First-principles data

Task: estimate the r2SCAN result for Li₂SrSnSe₄ (space group I4̄2m).
Answer: V/N 25.7 A^3/atom

Task: estimate the PET-MAD-S 1.6 (machine-learned potential) result for NaAgF₂ (space group P6₃/mmc).
Answer: V/N 13.2 A^3/atom

Task: estimate the HSE06 result for PtAu₅ (space group C2/m) (at a pressure of 4 GPa).
Answer: calculated band gap E_g 0.00 eV

Q: What does PBEsol give for CsNa₂SbO₄ (space group I4̄2m)?
A: The formation enthalpy is -1.59 eV atom⁻¹.

Task: estimate the PBEsol result for Zn₂Sc₃InO₈ (space group R3̄m).
Answer: VRH shear modulus G 69.92 GPa, polycrystalline Young's modulus (Hill) 182.8 GPa, second-order elastic constant C11 267.3 GPa, second-order elastic constant C12 111.4 GPa and second-order elastic constant C13 100.8 GPa

Task: estimate the HSE06 result for sodium manganese trichloride (NaMnCl₃) (space group R3̄).
Answer: lowest ω_opt(Γ) (< 0 if imaginary) 85.57 cm^-1

Q: What does DD-r2SCANH give for BeZn₅SSe₅ (space group Pm)?
A: The calculated minimum direct energy gap is 3.202 eV.

Task: estimate the PBEsol result for YLu₂ScO₆ (space group P1).
Answer: lowest ω_opt(Γ) (< 0 if imaginary) 86.62 cm^-1, average ε_∞ 4.256 and isotropically averaged refractive index n(λ → ∞) 2.063

Task: estimate the MACE-MPA-0 (machine-learned potential) result for La₄N₂O₃ (space group C2/m).
Answer: formation enthalpy -2.54 eV atom⁻¹

Task: estimate the LDA result for ordered Sr₀.₅Ca₀.₅Ag (space group Fm3̄m).
Answer: formation enthalpy -0.26 eV atom⁻¹

Q: What does r2SCAN give for Al₅C₃N (space group P6₃mc) (-1.5% (101̄0) biaxial strain)?
A: The lowest ω_opt(Γ) (< 0 if imaginary) is 85.29 cm^-1, the average ε_∞ is 6.427 and the isotropically averaged refractive index n(λ → ∞) is 2.535.

Task: estimate the HSE06 result for Hf₂VMo₂ (space group R3̄m) (uniaxial strain ε = +3.6% along [112̄0]).
Answer: V/N 17.5 A^3/atom

Q: What does r2SCAN give for Mg₂BN₂Cl (space group C2/c)?
A: The lowest ω_opt(Γ) (< 0 if imaginary) is 66.55 cm^-1, the average ε_∞ is 3.173 and the isotropically averaged refractive index n(λ → ∞) is 1.781.

Task: estimate the LDA result for LiLuPdSn (space group F4̄3m).
Answer: lowest ω_opt(Γ) (< 0 if imaginary) 140.8 cm^-1 and extraordinary minus ordinary refractive index 0.000

Q: What does rVV10 give for hafnium trisulfide (HfS₃) (space group P2₁/m) (shear strain of +3.6% between the [100] and [010] directions)?
A: The calculated minimum direct energy gap is 1.097 eV.
Experimentally, HfS3 (monoclinic ZrSe3-type, P21/m) has a smallest direct gap of 2.3 eV (nanostructure, UV-vis-NIR absorption).

Task: estimate the r2SCAN result for FeV (space group Pm-3m) (-3% biaxial strain in the (001) plane) (remark: doubtful).
Answer: lowest ω_opt(Γ) (< 0 if imaginary) 214.1 cm^-1